Within rVV10, V2SSe2Te in P3m1 (remark: without LO-TO splitting) is found to have a top zone-centre optical mode of 319 1/cm.
Within HSE06 hybrid DFT, Bi2O2Te in I4/mmm (-0.8% (001) biaxial strain) (remark: without LO-TO splitting) is found to have a top zone-centre optical mode of 410 1/cm.
CoPt2Al4 in R-3m (+1.2% biaxial strain in the (0001) plane) was studied in r2SCAN meta-GGA (remark: without LO-TO splitting), where its top zone-centre optical mode equals 350 1/cm.
Within GGA-PBEsol, KGaGeSeS3 in P1 (remark: without LO-TO splitting) is found to have a top zone-centre optical mode of 378 1/cm.
TiMo4 in R-3m was studied in HSE06 hybrid DFT (remark: without LO-TO splitting), where its top zone-centre optical mode equals 293 1/cm.
Hf2WPd in P4/mmm was studied in rev-vdW-DF2 (remark: without LO-TO splitting), where its top zone-centre optical mode equals 170 1/cm.
TaNbGe in Fmmm (under uniaxial strain of +1% in the [001] direction) was studied in SevenNet-0 (machine-learned potential) (remark: without LO-TO splitting), where its top zone-centre optical mode equals 245 1/cm.
Cd5HgZn2S8 in P3m1 was studied in GGA-PBEsol (remark: without LO-TO splitting), where its top zone-centre optical mode equals 326 1/cm.
V5Cr in P4/mmm (same cell size and shape as Ta5Cr) was studied in GGA-PBEsol (remark: doubtful; without LO-TO splitting), where its top zone-centre optical mode equals 158 1/cm.
Within r2SCAN meta-GGA, Bi2WO6 in Aea2 (at p = 4 GPa) (remark: without LO-TO splitting) is found to have a top zone-centre optical mode of 1019 1/cm. Experiment gives Bi2WO6 (orthorhombic Aurivillius, Pca21) at ambient pressure a highest zone-centre phonon of 816 cm⁻¹ (powder, 300 K, Raman).
NiTe in R3m (same cell size and shape as PdTe) was studied in MACE-MPA-0 (machine-learned potential) (remark: without LO-TO splitting), where its top zone-centre optical mode equals 157 1/cm.
Within r2SCAN meta-GGA, ordered AlP0.25As0.75 in Amm2 (remark: without LO-TO splitting) is found to have a top zone-centre optical mode of 405 1/cm.